Co2NiPt3 (P-3m1) by PBE => formation energy 0.05 eV per atom
CrB-type calcium monosilicide by PET-MAD-S 1.6 (machine-learned potential) => volume 23.8 Å³ per atom [measured: volume 24.22 Å³/atom (diffraction)]
CdZnS2 (No. 160) by Stillinger-Weber (force field) => energy relative to the P-4m2 order 6.842 meV/atom
AlBAs2 (No. 160) by optB88-vdW => shear modulus (Hill average) 57.64 GPa, Young's modulus (Hill average) 140.4 GPa, elastic constant C11 154.9 GPa, elastic constant C12 38.38 GPa, elastic constant C13 38.41 GPa
Cu2GaAlTe4 (No. 82) by PET-OMat-S (machine-learned potential) (remark: without LO-TO splitting) => highest zone-center phonon frequency 292 cm⁻¹
InAl5P6 (No. 156) by PBEsol => hole mass (harmonic mean over directions) 0.387 m_e, shear modulus (Hill average) 41.56 GPa, Young's modulus (Hill average) 106.8 GPa, elastic constant C11 143.6 GPa, elastic constant C12 58.65 GPa
GeSe (P63mc) by PBEsol => volume 27.2 Å³ per atom [measured: GeSe (Pnma): volume 22.91 Å³/atom (diffraction)]
VPtS2Se2 (No. 12), +1% axial strain in the [001] direction by PBE+D3(BJ) => volume 18.8 Å³ per atom
LiCuBi2S6 (No. 146), -1.2% biaxial strain parallel to (0001) by PBEsol => theoretical band gap 0.00 eV
PZO (No. 38) by r2SCAN (remark: doubtful) => shortest distance from Pb to another atom 2.355 Å
CdNi7O8 (No. 38) by r2SCAN => net magnetic moment 0.12 μB per atom
MgZnO2 (P4/mmm), +3% biaxial strain in the (001) plane by LAK => volume 10.1 Å³ per atom